Computed values

inverse spinel Fe$_{2}$CuO$_{4}$ (Imma, no. 74) by revPBE+D3 (remark: D3 may have made this false) → spin contribution to the Cu magnetic moment 0.49 Bohr magnetons, spin contribution to the Fe magnetic moment 3.50 Bohr magnetons
dioptase (CuSiO$_{3}$·H$_{2}$O) by RPBE → spin contribution to the Cu magnetic moment 0.60 Bohr magnetons
dolerophanite (Cu$_{2}$O$_{5}$S) by vdW-DF3-opt2 → spin contribution to the Cu magnetic moment 0.49 Bohr magnetons [experiment: ordered moment = 0.86 μB (monoclinic dolerophanite, for Cu, 1.5 K, neutron powder diffraction)]
CuCdSe$_{2}$O$_{6}$ (P2$_{1}$/c, no. 14) by r²SCAN → spin contribution to the Cu magnetic moment 0.68 Bohr magnetons
Cs2CuCl4 (Pnma) by BEEF-vdW → spin contribution to the Cu magnetic moment 0.51 Bohr magnetons
CuBa$_{2}$TeO$_{6}$ (C2/m, no. 12) by GGA-PBEsol → spin contribution to the Cu magnetic moment 0.52 Bohr magnetons
tolbachite (CuCl$_{2}$) by r²SCAN → spin contribution to the Cu magnetic moment 0.56 Bohr magnetons [experiment: ordered moment = 0.5 μB (for Cu, at 2 K, by neutron diffraction, on a powder)]
monoclinic CuO (C2/c) by LAK → spin contribution to the Cu magnetic moment 0.64 Bohr magnetons [experiment: ordered moment = 0.65 μB (for Cu)]
trippkeite (CuAs$_{2}$O$_{4}$) by BLYP (remark: it relaxed far from the starting structure) → spin contribution to the Cu magnetic moment 0.58 Bohr magnetons
BaY2CuO5 (Pnma) by B3LYP → spin contribution to the Cu magnetic moment 0.67 Bohr magnetons [experiment: ordered moment = 0.55 μB (orthorhombic Pnma, for Cu, neutron diffraction)]
CuCa$_{2}$O$_{3}$ (Immm, no. 71) by PBE0 → spin contribution to the Cu magnetic moment 0.65 Bohr magnetons [experiment: ordered moment = 0.09 μB (quasi one-dimensional corner-sharing Cu-O chain structure, single crystal, for Cu, zero-field muon spin relaxation)]
Tl-2212 (Cu$_{2}$CaBa$_{2}$Tl$_{2}$O$_{8}$) by vdW-DF-cx → spin contribution to the Cu magnetic moment 0.00 Bohr magnetons